Simulation summary

compound  symmetry  case  method  remark  result  measured
CoIrNi6Ge4Si4  Pm  -  DFT-r2SCAN  doubtful: it includes the strain energy of another functional's geometry  formation energy -0.38 eV per atom  -
orthorhombic nickel monogermanide (010) surface  Pnma  7.0 Å thick film  DFT-PBE  -  mean distance to the nearest neighbour 2.347 Å; distance between the film's outermost nuclei 5.246 Å; shortest distance between two atoms 2.333 Å  -
rock salt scandium monosulphide (110) surface  Fm-3m  7.3 Å thick film  DFT-r2SCAN  -  surface energy 1.12 J/m²  -
Ti2TaNbO8  C222  -  DFT-PBE  -  formation energy -2.83 eV per atom  -
MgGeTiSnO6  R3  -  PBEsol+U  -  hole mass (harmonic mean over directions) 1.734 m_e; energy of mixing from MgGeSn2O6 and MgGeTi2O6 in the R3 structure 9.110 meV/atom  -
Bi4SSeTe4  C2/m  2D sheet, 2 ML  HSE06@PBE  -  electron affinity 4.40 eV  -
α-GeSe  Pnma  sheet, 2 layers  DFT (LDA)  -  computed band gap 0.93 eV  GeSe (Pnma): band gap = 1.26 eV (nanostructure, 4 layers, diffuse reflectance)
Cu2S (cuprous sulfide)  I4_1/amd  As-on-S substitution (AsS), site fraction 1/8  DFT-PBEsol  doubtful  density of states within about 0.4 eV of the Fermi level 0.185 states/eV per atom  -
rock salt indium(III) nitride (001) surface  Fm-3m  9.3 Å thick film  DFT-PBEsol  -  work function 4.32 eV  -
HfZr3Ti2N6  P-3m1  neutral vacancy on the Zr sublattice (VZr) (site 1 of 2), supercell size: 48 atoms, reference: pure elements  LAK  doubtful: it includes the strain energy of another functional's geometry  formation energy 1.25 eV  -
AlGa5As6 (010) surface  Cm  6.1 Å thick film  HSE06@PBE  -  electron affinity 4.55 eV  -
WGeSi (100) surface  Cmmm  4.7 Å thick film  DFT-PBE  -  work function 4.75 eV  -
double perovskite Ba2ScTaO6  -  -  DFT-PBEsol  -  mean electronic relative permittivity 5.033; long-wavelength refractive index (mean over directions) 2.243; birefringence (extraordinary less ordinary index) 0.000  -
Au10SbAs  R32  -  PET-OMAD-S (machine-learned potential)  -  volume 17.6 Å³ per atom  -
CuInO2  R3m  (11-20) surface, 5.1 Å film  DFT-r2SCAN  -  work function 4.67 eV  -
Y3Sc2AlN6  P3m1  neutral Sc antisite on the Y site (ScY) (site 2 of 3), 36-atom host supercell  DFT-r2SCAN  -  mean outward shift of the defect site's first shell of neighbours -0.068 Å; largest shift of a host atom 0.072 Å  -
SnSeO4  Pnma  In-on-Sn substitution (InSn), site fraction 1/4  DFT-PBEsol  -  net spin moment of the cell 1 μB  -
Pb2STe (11-20) surface  R-3m  8.7 Å thick film  DFT-HSE06  -  ionization potential 5.04 eV  -
Ag4IBr3  Pm-3m  -  vdW-DF2  -  volume 29.2 Å³ per atom  -
MoWSi4  P4/nmm  -  DFT-PBE  -  lowest optical phonon at the zone centre (negative if imaginary) 97.67 cm⁻¹  -
Cu2MnNiAs2  P2_1/m  -  DFT-PBE  -  density of states within about 0.4 eV of the Fermi level 0.491 states/eV per atom; spin polarisation near the Fermi level 8.17 %; largest spin moment on one atom 3.465 μB  -
In3Al2GaN6  Cm  -  PET-OMat-S (machine-learned potential)  -  longitudinal speed of sound in a polycrystal 6.630 km/s; transverse speed of sound in a polycrystal 3.716 km/s; elastic Debye temperature 519.1 K  -
NaBiF4 (sodium bismuth tetrafluoride)  R-3m  (11-20) facet, 8.0 Å thick film  DFT (LDA)  -  electron affinity 2.26 eV  -
Mo3Co3Sn2Si2  Pm  -  DFT-PBEsol  -  density of states within about 0.4 eV of the Fermi level 0.947 states/eV per atom  -
MgCdZn3S5 (11-20) surface  R3m  7.8 Å thick film  revPBE+D3(BJ)  doubtful: it includes the strain energy of another functional's geometry  surface energy 0.80 J/m²  -
TaSnSe4  P2/m  2D sheet, 1-layer  r2SCAN+rVV10  -  density of states at the Fermi level 0.468 states/eV per atom  -
GeBiSbTe4  R3m  -  rev-vdW-DF2  -  hole mass (harmonic mean over directions) 0.067 m_e; shear modulus (Hill average) 22.68 GPa; Young's modulus (Hill average) 55.73 GPa; elastic constant C11 74.93 GPa; elastic constant C12 17.00 GPa  -
Zn2SSe  P-4m2  Cd substituting for Zn (next to 4 S), 1 in 16  DFT-PBE  -  computed widest gap near the Fermi level 1.398 eV; computed gap between filled and empty levels 1.398 eV  -
Sc2GaAl3N6  Cm  -  DFT-PBEsol  -  mean electronic relative permittivity 5.809; long-wavelength refractive index (mean over directions) 2.410  -
NbCd3  Pm-3m  (111) surface, 4.9 Å film  DFT-PBEsol  -  density of states within about 0.2 eV of the Fermi level 1.075 states/eV per atom  -
PtCuAl4 (101) surface  P4/mmm  6.7 Å thick film  DFT-r2SCAN  -  work function 4.29 eV  -
Li2ZrTeO6  R3  neutral vacancy on the Li sublattice (VLi) (site 1 of 2), supercell size: 40 atoms, reference: pure elements  DFT-PBE  -  formation energy 4.93 eV  -